r2SCAN predicts that CuOsO4 (space group Cmmm, #65) has a compression modulus of 192 GPa.

r2SCAN predicts that KPd2 (space group Fd-3m, #227) has a compression modulus of 73 GPa.

r2SCAN gives AgHf3Ti8S16 (space group P-3m1, #164) a compression modulus of 57 GPa.

PBEsol predicts that La5AlS4 (space group I4/m, #87) has a compression modulus of 75 GPa.

r2SCAN gives Ni3Pd2Ga10 (space group R-3m, #166) a compression modulus of 117 GPa.

r2SCAN predicts that Li12Mg3Hf2Zr7N18 (space group Cm) has a compression modulus of 149 GPa.

r2SCAN+rVV10 gives Ag2HgGeTeSe3 (space group Cm, #8) a compression modulus of 38 GPa.

PBEsol predicts that Pt2Ta4N3 (space group P63/mmc) has a compression modulus of 304 GPa.

r2SCAN predicts that CoIr14Ga15Al (space group R3m, #160) has a compression modulus of 228 GPa.

r2SCAN gives Cu2Mg10Zn13Te24 (space group Pm) a compression modulus of 45 GPa.

r2SCAN gives Zr2NbSi2 (space group Cmmm) a compression modulus of 157 GPa.

r2SCAN+rVV10 predicts that BaTiN2 (space group P21/c, #14) has a compression modulus of 80 GPa.

r2SCAN predicts that ScTa2N2 (space group R-3m, #166) has a compression modulus of 269 GPa.

r2SCAN+U gives Na3Dy4Cu24AuO32 (space group Im-3, #204) a compression modulus of 166 GPa.

r2SCAN gives Y2Zr7P10 (space group C2/m, #12) a compression modulus of 111 GPa.

As measured, Sm2Ir2O7 (Fd-3m) has a bulk modulus of 200.7 GPa (pyrochlore, powder, 300 K, high-pressure synchrotron XRD). r2SCAN gives pyrochlore Sm2Ir2O7 a compression modulus of 207 GPa.